Computed values

## AlBiO3 (space group C2/m, #12), +1% biaxial strain in the (001) plane
HSE06 results
lattice constant a: 9.765 Å
b: 3.929 Å
unit-cell parameter c: 6.506 Å
theoretical density: 7.637 g/cm^3
average nearest-neighbor distance: 1.922 Å
shortest O–X distance (X in the first shell): 1.852 Å
experiment: unstrained AlBiO3 (perovskite, R3c): density = 8.201 g/cm³ (from unit-cell volume)

## CuPN2 (space group I-42d), -1.6% biaxial strain in the (110) plane
r2SCAN results
lattice constant a: 4.455 Å
unit-cell parameter c: 7.569 Å
theoretical density: 5.419 g/cm^3
average nearest-neighbor distance: 1.743 Å
shortest P–X distance (X in the first shell): 1.638 Å
longest P–neighbour distance in the first coordination sphere: 1.642 Å
experiment: unstrained CuPN2 (I-42d): a = 4.503, c = 7.616 Å (powder X-ray diffraction)